Calculated properties

compound, symmetry, system, method, remark, result, observed
CaAgZn(001), C2/m, 15.9 Å film, GGA-PBEsol, -, surface energy γ 0.70 J/m², -
BiSbSe2Te, C2/m, "2D sheet, 1 layer", PBE0@PBE, -, calculated minimum direct band gap 2.287 eV, "bulk BiSbSe2Te (tetradymite solid solution, R-3m): band gap = 0.3 eV (77 K, scanning tunneling spectroscopy)"
Sc2Al3InN6, C2/m, -, r²SCAN, -, formation energy per atom -1.23 eV atom⁻¹, -
Ti2AlC MAX phase, P63/mmc, "Zr substituting for Ti, 1 in 16", GGA-PBE, doubtful: it includes the strain energy of another functional's geometry, substitution energy 0.41 eV, -
Sn5S7Se3, -, sheet, rSCAN, doubtful, ionisation energy 6.58 eV, -
NaInSe2(11-20), R-3m, 7.9 Å film, vdW-DF, -, electron affinity χ 3.53 eV, -
Fe2O3 (iron sesquioxide), R-3c, -, rigid-ion Morse (force field), -, volume 9.5 Å^3/atom, volume = 10.04 Å³/atom (diffraction)
Al10InGaN12, C2/m, -, GGA-PBEsol, -, hole effective mass m_h* harmonically averaged over directions 0.748 mₑ; Voigt–Reuss–Hill shear modulus 194.7 GPa; E_VRH 463.7 GPa; highest Gamma-point phonon wavenumber of the calculated cell 783.8 cm-1; ΔE_mix vs. C2/m Al5InN6 and C2/m Al5GaN6 5.577 meV/atom, -